We ran r2SCANh on B2 Ba1 Cu1 O5 in C2 and found that its ΔE<sub>f</sub> is -2.45 eV atom⁻¹. When SrBi2Nb2O9 in Cmc21 is calculated with B3LYP, the NAC-corrected ω<sub>max</sub> at Γ is 876 cm^-1. When A15 V3Ir in Pm-3n is calculated with HSE06+D3, the cell volume per atom is 12.7 Å³ per atom. In the lab, it shows a volume of 13.70 Å³/atom (diffraction). We ran rev-vdW-DF2 on marcasite-type osmium diphosphide and found that its cell volume per atom is 14.9 Å³ per atom. In experiments on it, the volume is 14.64 Å³/atom (diffraction). We ran LAK on gaspéite (nickel carbonate) and found that its lattice parameter along the a axis is 4.635 Å and its unit-cell parameter c is 14.845 Å. Experiment gives it a = 4.598, c = 14.723 Å (calcite type, 299 K, X-ray diffraction). We ran revPBE+D3 on KCN (potassium cyanide) in Pmmn and found that its G<sub>iso</sub> is 5.41 GPa, its E<sub>iso</sub> is 14.5 GPa and its polycrystalline Poisson's ratio ν is 0.338. When LuCoC2 in Amm2 is calculated with r2SCAN+D3, the lattice parameter along the a axis is 3.411 Å, the b lattice parameter is 4.432 Å and the unit-cell parameter c is 5.895 Å. Experiment gives it a = 3.421, b = 4.488, c = 5.989 Å (295 K, powder X-ray diffraction, on the paper's own axes). When NaMgF<sub>3</sub> (sodium magnesium fluoride) in Pnma is calculated with optB88-vdW, the G<sub>iso</sub> is 43.9 GPa, the E<sub>iso</sub> is 110 GPa, the polycrystalline Poisson's ratio ν is 0.249, the elastic constant C<sub>11</sub> is 140 GPa, the elastic constant C<sub>12</sub> is 42.0 GPa and the elastic constant C<sub>13</sub> is 51.1 GPa. Experimentally, it has a shear modulus of 46.7 GPa (single crystal, Brillouin spectroscopy). We ran r2SCAN+D4 on EuPO<sub>4</sub> (europium phosphate) in P2<sub>1</sub>/c and found that its bulk elastic modulus is 121 GPa. Measurements on EuPO4 (P21/c) find a bulk modulus of 127 GPa (polycrystal). We ran r2SCAN on szomolnokite (FeSO<sub>4</sub>·H<sub>2</sub>O) in C2/c and found that its G<sub>iso</sub> is 25.1 GPa, its E<sub>iso</sub> is 64.7 GPa, its polycrystalline Poisson's ratio ν is 0.288, its elastic constant C<sub>12</sub> is 58.4 GPa, its elastic constant C<sub>13</sub> is 33.5 GPa and its elastic constant C<sub>44</sub> is 23.8 GPa. We ran r2SCANh on Ba3Dy2P4S16 in Pbcn (on the r2SCAN structure) (remark: 4f levels left out) and found that its calculated energy gap is 3.37 eV. When BiO(IO<sub>3</sub>) (bismuth oxyiodate) in Pca2<sub>1</sub> is calculated with LAK, the lattice parameter along the a axis is 5.771 Å, the b lattice parameter is 11.234 Å and the unit-cell parameter c is 5.850 Å. Experiment gives it a = 5.658, b = 11.039, c = 5.748 Å (296 K, diffraction, on the paper's own axes).